First-principles data

formula, space group, case, functional, remark, result, experimental value
Ti, Im-3m, -, LDA, -, density of electronic states g(E) within roughly 0.2 eV on either side of the Fermi level 2.024 states/eV per atom; mean Fermi speed 3.295 10⁵ m/s; elastic stiffness constant C11 108.2 GPa; elastic stiffness constant C12 125.1 GPa; elastic stiffness constant C44 33.77 GPa, -
NaBiH6, R-3, +0.75% isotropic strain within the (0001) plane, PBE, -, crystal density 3.517 g/cm3; mean distance to the closest neighbouring atom 1.961 Å; d_min(Bi–first shell) 1.913 Å; largest Bi–ligand distance in the first coordination shell 1.913 Å, -
YGa2N3, P3m1, -, LDA, -, me* 0.17 mₑ, -
cotunnite (lead(II) chloride), -, +2.4% isotropic strain within the (010) plane, PBEsol, -, cell length a 7.721 Å; b-axis length 4.389 Å; c lattice constant 9.284 Å; crystal density 5.871 g/cm3; mean distance to the closest neighbouring atom 2.842 Å; d_min(Pb–first shell) 2.825 Å, "PbCl2 (Pnma): a = 7.605 Å (compiled crystal data, on the paper's own axes); unstrained PbCl2 (Pnma): density 5.85 g/cm³ (specific gravity)"
HfZr3O8, C2/m, -, PBE, -, mean atomic volume 13.0 Å^3/atom, -
1T-tin diselenide, P-3m1, -, LDA, -, mean atomic volume 24.5 Å^3/atom, volume 25.74 Å³/atom (diffraction)
HfTiS4, I-4m2, -, LAK, -, ΔHf -1.54 eV per atom, -
lithium bismuthide, P63/mmc, -, PBEsol, -, crystal density 4.649 g/cm3; mean distance to the closest neighbouring atom 2.738 Å; cell length a 4.742 Å; c lattice constant 8.429 Å; average distance from the Bi site to its 11 nearest neighbors 2.934 Å, "Li3Bi (cubic, Fm-3m): density 5.03 g/cm³ (X-ray)"
demicheleite-(I) (bismuth sulfoiodide), -, uniaxial strain ε = +3% along [010], PBE+D3(BJ), -, static dielectric constant ε0 44.2, -
HgBa2CuO4, P4/mmm, +1.5% uniaxial strain along [100], PBEsol, -, c lattice constant 9.545 Å; crystal density 6.956 g/cm3; mean distance to the closest neighbouring atom 2.138 Å; d_min(Ba–first shell) 2.690 Å; largest Ba–ligand distance in the first coordination shell 2.895 Å, "unstrained HgBa2CuO4 (Hg-1201, P4/mmm): a = 3.885, c = 9.521 Å"
antifluorite magnesium plumbide, -, "uniaxially strained by +2% along [110], zero transverse strain", PBE, without LO-TO splitting, ω_max(Γ) 223 cm^-1, -
Ba2TiPbO6, P4/mmm, -, PBE, without LO-TO splitting, ω_max(Γ) 649 cm^-1, -
Y2TlGaO6, R3, -, WC, -, calculated Eg^dir 1.688 eV, -
InGaO3, C2/m, -, SevenNet-0 (machine-learned potential), -, mean atomic volume 12.1 Å^3/atom, InGaO3 (P63/mmc): volume 11.42 Å³/atom (diffraction)
Rb2Cu2Cl3Br3, Cm, -1% uniaxial strain along [100], PBEsol, -, cell length a 12.02 Å; b-axis length 6.909 Å; c lattice constant 6.157 Å; crystal density 4.182 g/cm3; mean distance to the closest neighbouring atom 2.567 Å; d_min(Cl–first shell) 2.297 Å, -
SnHfSi2O8, C2, lattice fixed to that of SnGeSi2O8, PBE, -, mean distance to the closest neighbouring atom 1.689 Å; average distance from the Hf site to its 4 nearest neighbors 1.944 Å, -
In4GaAlN6, P3m1, uniaxial strain ε = +1% along [11-20], PBE, -, me* 0.07 mₑ, -
SrZrO2Br2, P4mm, -, PBE+D3(BJ), -, mean atomic volume 20.2 Å^3/atom, -
SC16 copper(I) bromide, -, at 2 gigapascals, PBEsol, -, cell length a 6.709 Å; crystal density 6.310 g/cm3; mean distance to the closest neighbouring atom 2.405 Å; d_min(Br–first shell) 2.405 Å; largest Br–ligand distance in the first coordination shell 2.596 Å; volumetric change -2.896 %, CuBr (F-43m) at ambient pressure: density 5 g/cm³
Na2BiSbO4, C2, "C2 configuration, 67% heteroatomic pairs", PBE, -, mean atomic volume 16.2 Å^3/atom, -
α-calcium fluoride, -, -3% isotropic strain within the (001) plane, PET-OMat-S (machine-learned potential), -, mean atomic volume 13.4 Å^3/atom, unstrained CaF2 (Fm-3m): volume 13.59 Å³/atom (diffraction)
Ga3ScO6, Cm, -, PBE, doubtful: it includes the strain energy of another functional's geometry, ΔHf -2.15 eV per atom, -
In4P3Sb, Amm2, uniaxial strain ε = +1.2% along [010], PBE, -, total energy per atom referenced to zero strain 0.916 meV/atom; applied uniaxial stress (σ > 0 for tension) 0.851 GPa, -
Tm3Mn2Ni11C2, Cmmm, -, PBE, -, mean atomic volume 12.8 Å^3/atom, -